Calculated properties

Compound & Symmetry & experimental value & Functional & Incompressibility [GPa] \\
\hline
ReLi$_{5}$O$_{5}$ & C2/m, #12 & - & DFT-r2SCAN & 112 \\
AgPt$_{4}$ & R-3m, #166 & - & DFT-r2SCAN & 229 \\
Zr$_{3}$ScN$_{4}$ & R-3m, #166 & - & DFT-r2SCAN & 249 \\
diaspore-type ScO$_{2}$H & - & bulk modulus = 101 GPa (powder, in situ X-ray diffraction to 4.12 GPa) & DFT-r2SCAN & 107 \\
Sr$_{3}$As$_{2}$O$_{8}$ & R-3m, #166 & - & r2SCAN+rVV10 & 97 \\
PdNbTi$_{2}$ & P4/mmm, #123 & - & r2SCAN+rVV10 & 157 \\
MoLi$_{5}$O$_{5}$ & C2/m, #12 & - & DFT-r2SCAN & 111 \\
IrMgO$_{4}$ & Cmmm, #65 & - & DFT-r2SCAN & 165 \\
Cr$_{2}$MgS$_{4}$ & C2/m, #12 & - & DFT-r2SCAN & 71 \\
B1 KH & - & bulk modulus = 15.6 GPa (powder, high-pressure X-ray diffraction) & DFT-r2SCAN & 15 \\
SnMgP$_{2}$ & I-42d, #122 & - & r2SCAN+rVV10 & 67 \\
Al$_{10}$MgO$_{16}$ & R3m, #160 & - & DFT-r2SCAN & 208 \\
BaW$_{2}$O$_{12}$As$_{2}$ & P2$_{1}$/c, #14 & - & DFT-r2SCAN & 60 \\
Ni$_{6}$Si$_{2}$B & P-62m, #189 & - & DFT-r2SCAN & 235 \\
inverse Heusler AlCoFe$_{2}$ & - & - & DFT-r2SCAN & 167 \\
clinopyroxene FeCaGe$_{2}$O$_{6}$ & - & - & r2SCAN+U & 109 \\
CsCr(SO4)2 & C2/m & - & r2SCAN+U & 39 \\
Cu$_{2}$Cd$_{3}$P$_{4}$O$_{16}$ & P1, #1 & - & r2SCAN+U & 58 \\
MnGaGeO5 & Pnnm, No. 58 & - & r2SCAN+U & 121 \\
chalcopyrite LiGaTe2 & I-42d & - & DFT-r2SCAN & 30 \\
Sc$_{4}$TlS$_{3}$ & P6$_{3}$/mmc, #194 & - & DFT-r2SCAN & 92 \\
CaCuAl4 & Cmcm & - & DFT-r2SCAN & 77 \\
Cu$_{2}$Pt$_{7}$Ac$_{3}$ & R-3m, #166 & - & DFT-r2SCAN & 148 \\
Sc$_{4}$Se$_{3}$S$_{2}$ & C2/m, #12 & - & DFT-PBEsol & 67 \\